## In₄PAsSb₂ (Ama2, No. 40)
DFT-LDA results
volume: 29.7 Å³/atom

## VRuSi (F4̄3m, No. 216)
SevenNet-l3i5 (machine-learned potential) results
shear modulus (Hill average): 45.72 GPa
Young's modulus (Hill average): 127.7 GPa
elastic constant C11: 266.2 GPa
elastic constant C12: 176.1 GPa
elastic constant C44: 46.18 GPa
Poisson's ratio (Hill average): 0.397

## YSc₂Ga₂N₅ (R3̄m, No. 166)
HSE06 hybrid DFT results
theoretical smallest direct gap: 2.751 eV

## CrTe₂, ultrathin sheet
DFT (PBE) results
magnetic moment: 0.00 μB/atom

## ScTaO₄ (P4̄m2, No. 115), keeping the VTaO₄ lattice
MS2 results
remark: doubtful
electron effective mass: 0.66 m_e

## Rb3Fe2O4 (Fdd2)
r2SCAN meta-GGA results
magnetic moment: 1.00 μB/atom

## ordered Ge₀.₄Si₀.₆C (P3m1, No. 156), ε_biax = -1.5% in the (0001) plane
DFT (PBE) results
energy relative to the unstrained cell: 8.919 meV/atom
mean in-plane stress, positive in tension: -8.614 GPa

## ZrN (P63/mmc), -3% uniaxial strain along [1-100]
r2SCAN meta-GGA results
volume: 11.9 Å³/atom
experimental value: unstrained ZrN (Fm-3m): volume 11.99 Å³/atom (diffraction)

## MgZn3O4 (P3m1), -1.2% biaxial strain in the (0001) plane
RPBE results
remark: doubtful: the differences between the cells may be largely numerical noise or rounding
hole mass (harmonic mean over directions): 0.872 m_e

## MnNiO₂ (C2/m, No. 12)
DFT (PBEsol) results
volume: 9.4 Å³/atom

## zinc-blende SiC, ε_biax = +3% in the (110) plane
PET-OMat-S (machine-learned potential) results
energy relative to the unstrained cell: 29.84 meV/atom
mean in-plane stress, positive in tension: 14.38 GPa

## Sb₂Te₃ (C2/m, No. 12)
DFT-LDA results
volume: 31.1 Å³/atom
experimental value: Sb2Te3 (R-3m): volume 31.24 Å³/atom (diffraction)

## Zn₃CSe (Pmmm, No. 47)
rSCAN results
theoretical band gap: 0.00 eV

## ordered Ni₂Ge₀.₂₅Si₀.₇₅ (Imm2, No. 44), at 8 GPa
DFT (PBE) results
density of states within about 0.4 eV of the Fermi level: 0.489 states/eV per atom

## LaCoO₂Te (Pmm2, No. 25)
LDA+U results
remark: doubtful: the average over energy may be far from the value at the Fermi level itself, and can even change the other way
density of states within about 0.2 eV of the Fermi level: 0.444 states/eV per atom

## Fe₂CoNi (P4/mmm, No. 123)
MACE-MPA-0 (machine-learned potential) results
bulk modulus: 181 GPa

## TiNbO₄ (I4̄m2, No. 119), +0.8% uniaxial strain parallel to [110]
WC results
theoretical band gap: 0.00 eV

## BaSrTi₂Se₆ (P4/mmm, No. 123), at 4 GPa
revPBE results
theoretical band gap: 0.00 eV

## NaCeO₂ (I4₁/amd, No. 141)
DFT (PBE) results
magnetic moment: 0.25 μB/atom

## Al₂GeSiO₇ (Cm, No. 8)
r2SCAN meta-GGA results
electron effective mass: 0.46 m_e

## CuSe (Cmcm), +2.25% uniaxial strain along [001]
r2SCAN meta-GGA results
theoretical band gap: 0.00 eV

## WHfCAl (R3m, No. 160)
DFT (PBE) results
elastic constant C13: 105.4 GPa
elastic constant C33: 281.7 GPa
elastic constant C44: 41.69 GPa
Poisson's ratio (Hill average): 0.314
longitudinal speed of sound in a polycrystal: 4.843 km/s
transverse speed of sound in a polycrystal: 2.523 km/s

## Ru₂Ir (P3̄m1, No. 164)
vdW-DF-cx results
theoretical band gap: 0.00 eV

## HfSn₃O₈ (C2/m, No. 12)
DFT (PBE) results
lowest optical phonon at the zone centre (negative if imaginary): 91.60 cm⁻¹

## Ca₅Mn₂Bi₆ (Pbam, No. 55)
DFT (PBE) results
magnetic moment: 0.62 μB/atom

## wurtzite BeO (P63mc), -0.8% uniaxial strain along [0001]
DFT (PBEsol) results
lowest optical phonon at the zone centre (negative if imaginary): 325.9 cm⁻¹
mean electronic relative permittivity: 3.122
experimental value: unstrained BeO (P63mc): electronic permittivity 2.95 (square of refractive index)

## La₂RuInO₆ (I4/m, No. 87)
MACE-MPA-0 (machine-learned potential) results
lowest optical phonon at the zone centre (negative if imaginary): -166.4 cm⁻¹

## HfNbTi2Si4 (Pmmm), at 5 GPa
DFT (PBEsol) results
density of states within about 0.2 eV of the Fermi level: 0.550 states/eV per atom

## ZrTiSn₂Se₈, ultrathin sheet
DFT-LDA results
electron affinity: 5.57 eV

## AlPO4 (I-4)
PBE0@PBE results
theoretical smallest direct gap: 8.334 eV

## KLaMoO₄ (P4/nmm, No. 129)
HSE06 hybrid DFT results
theoretical band gap: 0.00 eV

## Ca2HfZrO6 (Fm-3m), on the lattice of Sr2HfZrO6
HSE06 hybrid DFT results
theoretical smallest direct gap: 5.030 eV